Simulation summary

Q: What does GFN1-xTB (tight binding) give for Pt (-1.2% biaxial strain in the (001) plane)?
A: The volume is 17 Å³/atom.
In experiments on unstrained Pt (Fm-3m), the volume is 15.08 Å³/atom (diffraction).

Task: estimate the PBE result for Ta2WRu in P4/mmm, No. 123.
Answer: volume 16 Å³/atom